Calculated properties

[PBE] Cu2Sb-type manganese aluminum germanide (100) (P4/nmm, no. 129), 3.8 Å slab (remark: doubtful: it includes the strain energy of another functional's geometry): surface energy = 1.3 J/m²
[r2SCAN] ZrRuSi2 (010) (Pmc2_1, no. 26), 21.2 Å slab: density of states within about 0.2 eV of the Fermi level = 0.532 states/eV per atom
[HSE06] ScInAlGaO6 (R3), neutral Al-on-Ga antisite, 40-atom cell: calculated widest gap near the Fermi level = 4.842 eV, calculated gap between filled and empty levels = 4.842 eV
[PBE0] MgCoO2 (Pmn21), (100) surface, 4.9 Å film (remark: not the ground state): largest spin moment on one atom = 2.478 μB
[PET-OMat-S (machine-learned potential)] Cu3Al (P4/mmm, no. 123), neutral antisite aluminum on the copper sublattice (site 2 of 2), 32-site supercell, μ_Al at the Al-rich limit: formation energy = -0.3 eV
[r2SCAN] Cu3Sn (P6_3/mmc, no. 194): lattice constant a = 5.529 Å, lattice constant c = 4.257 Å, density = 9.117 g/cm³, mean distance to the nearest neighbour = 2.613 Å, shortest distance between two atoms = 2.575 Å; vs lab value: Cu3Sn (orthorhombic Cu3Ti type, Pmmn): density = 8.9 g/cm³
[PBE] MgZn3Si4N8 (P1): formation energy = -0.9 eV per atom
[PBE] HfNbCN (R3m, no. 160): density of states within about 0.4 eV of the Fermi level = 0.325 states/eV per atom
[HSE06@PBE] ordered InP0.5As0.5 (11-20) (P3m1, no. 156), 8.4 Å slab: calculated band gap = 1.9 eV
[PBE+D3(BJ)] rhombohedral Al4C3 (R-3m) (remark: doubtful: it includes the strain energy of another functional's geometry): formation energy = -0.2 eV per atom; vs lab value: formation enthalpy = -207.3 kJ/mol, or -0.3069 eV/atom (298 K, solution calorimetry in hydrochloric acid)
[LAK] ordered MgFeClI2.5Br0.5, ultrathin sheet: magnetic moment = 0.7 μB per atom
[r2SCAN] TiGeSi (F222), (110) surface, 8.4 Å film: mean distance to the nearest neighbour = 2.529 Å, distance between the film's outermost nuclei = 7.514 Å, shortest distance between two atoms = 2.482 Å